We ran PW91 on a free-standing 2D crystal of tungstenite (tungsten disulfide) in P63/mmc (1L) and found that its ionization potential is 5.75 eV. In experiments on WS2 (R3m), the ionisation energy is 5.74 eV (film, 1 layer). When the (001) surface of alpha-cristobalite SiO2 in P43212 (5.3 Å film) is calculated with DFT-PBEsol, the mean distance to the nearest neighbour is 1.572 Å, the distance between the film's outermost nuclei is 3.543 Å and the shortest distance between two atoms is 1.528 Å. When the (11-20) facet of ordered In0.5Al0.5P in R3m (8.0 Å thick layer) is calculated with DFT-HSE06, the theoretical smallest direct gap is 2.398 eV. In the lab, In0.5Al0.5P (zincblende random alloy, F-43m) shows a smallest direct gap of 2.6 eV (film, low-temperature optical absorption). When the Si_N defect in a sheet of boron nitride (site fraction 1/16) is calculated with MACE-MPA-0+D3(BJ) (machine-learned potential), the substitution energy is 6.69 eV. When the neutral Ca_Sb defect in Ca1 Mn2 Sb2 in P-3m1 (biaxially strained by -2.4% in the (0001) plane (ordered-cell indices), supercell of 30 atoms, chemical potentials of the pure elements) is calculated with DFT (LDA) (remark: doubtful: it includes the strain energy of another functional's geometry), the defect formation energy is 3.36 eV. We ran DFT-r2SCAN on the (100) surface of ZrO2 in P42/nmc (3.6 Å film) and found that its electron affinity is 2.50 eV. In the lab, ZrO2 (phase not stated) shows an electron affinity of 2.4 eV. We ran DFT-PBEsol on the neutral Va_Cu defect in C15b MgCu4Sn (cell size N_atoms = 24) and found that its density of states within about 0.4 eV of the Fermi level is 0.293 states/eV per atom. We ran DFT-r2SCAN on the (010) facet of Gd1 Y5 in Amm2 (3.6 Å thick layer) (remark: doubtful: it includes the strain energy of another functional's geometry) and found that its surface energy is 1.06 J/m². We ran DFT-PBE on a free-standing 2D crystal of Se1 Te7 Ti2 Zr2 and found that its energy of mixing from ZrTiSe4 and ZrTiTe4 as such sheets is -0.571 meV/atom. When In2GaP2As in Imm2 is calculated with HSE06@PBE, the theoretical smallest direct gap is 1.273 eV. We ran DFT-r2SCAN on the Ge_As defect in As2 O6 Pb1 in P-31m (site fraction 1/6) (remark: doubtful) and found that its substitution energy is 0.06 eV. We ran DFT-PBEsol on a neutral As interstitial in Ga6As5Sb in P1 (24-atom cell) and found that its largest shift of a host atom is 1.268 Å. When the O_N defect (next to 6 Al) in ordered Sc0.25Al0.75N in Pm-3m (O doping level: 25%) is calculated with revPBE (remark: doubtful), the net spin moment of the cell is 0.000 μB and the largest spin moment on one atom is 0.000 μB. We ran DFT-PBEsol on the (311) facet of strontium in Im-3m (6.5 Å thick layer) (remark: doubtful) and found that its density of states within about 0.2 eV of the Fermi level is 1.221 states/eV per atom. When Co1 Ru1 Sb2 Si2 in R3m is calculated with DFT-PBEsol, the lattice constant a is 4.160 Å, the lattice constant c is 20.57 Å, the density is 7.429 g/cm³, the mean distance to the nearest neighbour is 2.523 Å and the shortest distance between two atoms is 2.490 Å. We ran DFT-PBE on Ir4 Ni1 Pd1 Pt2 Si8 in Cm and found that its density of states within about 0.4 eV of the Fermi level is 0.214 states/eV per atom. When the Ni_Pt defect in Pt1 Rh1 in R-3m (Ni doping level: 12.5%) is calculated with DFT-r2SCAN, the density of states within about 0.4 eV of the Fermi level is 1.385 states/eV per atom and the spin polarisation near the Fermi level is -3.39 %. When Al substituting for Si (site 1 of 2) in Ge2Si in P3m1 (under +4.5% of biaxial strain in the (0001) plane ({111} on the underlying cubic axes), 1 in 8) is calculated with GFN1-xTB (tight binding), the theoretical gap between filled and empty levels is 0.000 eV. When a free-standing 2D crystal of Cl2 Cr1 O2 V1 is calculated with DFT-PBE, the net moment is 0.83 μB per atom. We ran DFT-HSE06 on the (0001) surface of beta-Si3N4 in P63/m (4.4 Å film) and found that its theoretical band gap is 2.53 eV. In the lab, bulk Si3N4 (amorphous) shows a band gap of 5.0 eV (approximate value). We ran PBE0@PBE on the (100) facet of Cd3 S1 Se1 Te1 in Imm2 (8.9 Å thick layer) and found that its theoretical smallest direct gap is 2.554 eV. When the (110) surface of β-Zn2V2O7 in C2/m (10.1 Å film) is calculated with DFT-PBEsol, the electron affinity is 5.28 eV. We ran DFT-PBEsol on Ba1 Hf1 O6 Sr1 Ti1 in Pmmm and found that its mean electron mass is 0.61 electron masses. We ran RPBE on Zn2Cd2S3Se in Amm2 (remark: doubtful: it includes the strain energy of another functional's geometry) and found that its energy of formation is -0.66 eV per atom. We ran AM05 on Cd1 Mg1 O6 Zn4 in P3m1 and found that its theoretical band gap is 0.47 eV. When a (10-10)-oriented slab of ruthenium (~9 Å thick) is calculated with DFT (LDA), the work function is 5.09 eV. We ran PW91 on the Cu_Ni defect in Ge1 Ni1 Pd1 Si1 in Pmm2 (Cu doping level: 25%) and found that its density of states within about 0.4 eV of the Fermi level is 0.351 states/eV per atom. We ran RPBE on ordered Mg0.25Zn0.75O in Cm and found that its theoretical smallest direct gap is 1.667 eV. Measurements on Mg0.25Zn0.75O (alloy, wurtzite, P63mc) find a band gap of 3.8 eV (film, 300 K, optical absorption). When Ga2 Pt9 Sn1 in P-3m1 is calculated with DFT-PBE (remark: doubtful: it includes the strain energy of another functional's geometry), the energy of formation is -0.38 eV per atom. When the (010) surface of TiSiO4 in Cmmm (15.7 Å film) is calculated with DFT-r2SCAN, the mean distance to the nearest neighbour is 1.815 Å, the distance between the film's outermost nuclei is 14.99 Å and the shortest distance between two atoms is 1.698 Å. When the (010) surface of TaNbP2 in Pc (18.7 Å film) is calculated with r2SCAN+SOC (remark: doubtful: it includes the strain energy of another functional's geometry), the surface energy is 2.32 J/m². When HfTiGe2Si2 in F222 is calculated with PET-OMat-S (machine-learned potential), the lowest optical phonon at the zone centre (negative if imaginary) is 115.7 cm⁻¹.